First-principles data

## Rb2PdF3Cl (Amm2), shear strain of +6.75% between the [001] and [010] directions
rSCAN results
calculated bandgap: 1.98 eV

## CaRuGa2 (P4/mmm)
HSE12+SOC results
calculated bandgap: 0.00 eV

## MgIn2GeO6 (R-3)
HSE06 results
calculated bandgap: 3.69 eV

## Mo2SiC (Imm2)
HSE06 results
E_f: 0.09 eV per atom

## Rb3NaAuICl2 (Pm)
PBEsol results
calculated smallest valence-to-conduction band gap at the same k-point: 3.196 eV

## AgGaPH (P3m1), lattice fixed to that of KGaPH
PBEsol results
remark: doubtful
low-frequency dielectric constant: 38.0

## NbCu5 (Cmmm)
PBEsol results
remark: without LO-TO splitting
highest phonon wavenumber at q = 0 (without LO–TO splitting): 255 1/cm

## InLa2 (Cmcm)
HSE06 results
calculated bandgap: 0.00 eV

## chalcopyrite CuInTe2, [100] axis strained by -3%, remaining dimensions unchanged
HISS results
calculated smallest valence-to-conduction band gap at the same k-point: 1.493 eV
total energy per atom referenced to zero strain: 5.999 meV atom⁻¹
axial stress under uniaxial loading (tensile positive): -2.155 GPa
experiment: unstrained CuInTe2 (I-42d): band gap = 0.95 eV

## CdIr2Sn2 (P-3m1)
PBEsol results
average DOS within approximately ±0.2 eV of the Fermi level: 0.432 states/eV per atom
GH: 51.00 GPa
polycrystalline Young's modulus (Hill): 137.4 GPa
c11: 202.8 GPa
c12: 113.0 GPa
c13: 116.8 GPa

## RuTi3CN (Amm2)
HSE06 results
E_f: -0.82 eV per atom

## PtCdAgZn (P4mm), lattice fixed to that of PtAuAgZn
r2SCAN results
electron-phonon resistivity at 300 K: 6.1 uOhm cm

## BaCa2PSb (P4mm)
PBEsol results
GH: 11.44 GPa
polycrystalline Young's modulus (Hill): 30.26 GPa
c11: 61.79 GPa
c12: 13.10 GPa
c13: 23.02 GPa

## Sr2TiRuO6 (I4/m), at 5 GPa
PBEsol results
volume: 11.5 Å³ per atom

## ordered Mg0.5Zn1.5GeO4 (R-3m)
r2SCAN results
ρ_calc: 5.715 g/cm^3
average nearest-neighbor distance ⟨dNN⟩: 1.869 Å
a-axis length: 5.865 Å
unit-cell parameter c: 14.45 Å
mean Mg–neighbor distance (6 nearest neighbors): 2.073 Å
mean Zn–neighbor distance (6 nearest neighbors): 2.092 Å

## alpha-VIr (Cmmm), +1.2% uniaxial strain along [010]
r2SCAN results
minimum optical phonon frequency ω_min at the Γ point (imaginary modes negative): 119.6 1/cm